DFT results

We ran PBEsol+D3 on orthorhombic Zn4Cd4Se7Te [Pmm2] (+4.5% shear deformation between [001] and [100]) and found that its calculated direct gap E_g,dir is 0.616 eV.
We ran evGW0@r2SCAN on ZrGeO4 [P4/nbm] (-1% biaxial strain in the (001) plane) and found that its calculated direct gap E_g,dir is 5.898 eV.
When a sheet of BiSbTe3 (+4% uniaxial strain along the shortest lattice vector, other dimensions fixed) is calculated with HSEsol, the calculated direct gap E_g,dir is 1.240 eV.
We ran DFT (r2SCAN) on monoclinic beryllium diphosphide [P21/c] (under biaxial strain of +0.5% in the (010) plane) and found that its calculated direct gap E_g,dir is 1.332 eV.
We ran HISS on Y6UO12 [R-3] and found that its calculated direct gap E_g,dir is 4.719 eV and its hole conductivity effective mass (directional harmonic mean) is 2.303 m_0.
We ran DFT-LDA on triclinic C10H12N2O4 [P-1] and found that its calculated direct gap E_g,dir is 3.975 eV.
When rhombohedral GeBi2Te4 [R-3m] is calculated with optB88-vdW, the calculated direct gap E_g,dir is 0.726 eV. Measurements on it find a band gap of 0.18 eV.
We ran rMS-RPBEl on monoclinic C2H2Cl4 [P21/c] and found that its calculated direct gap E_g,dir is 5.858 eV.
When orthorhombic indium gallium nitride (InGaN2) [Pmc21] is calculated with PBE0, the calculated direct gap E_g,dir is 2.145 eV. As measured, In0.5Ga0.5N (alloy, wurtzite, P63mc) has a band gap of 1.75 eV (film, 295 K, optical absorption).
We ran hybrid DFT (HSE06) on tetragonal Ta2Y3N5O2 [I4/mmm] (in the La3Ta2N5O2 lattice) and found that its calculated direct gap E_g,dir is 1.545 eV.
We ran HSE06+D3(BJ) on CBr4N2S3 [Pna21] (at 3 GPa) and found that its calculated direct gap E_g,dir is 2.123 eV and its hole conductivity effective mass (directional harmonic mean) is 1.897 m_0.
We ran evGW0@PBEsol on monoclinic SbSe2 [C2/m] (under biaxial strain of +2% in the (001) plane) and found that its calculated direct gap E_g,dir is 1.227 eV.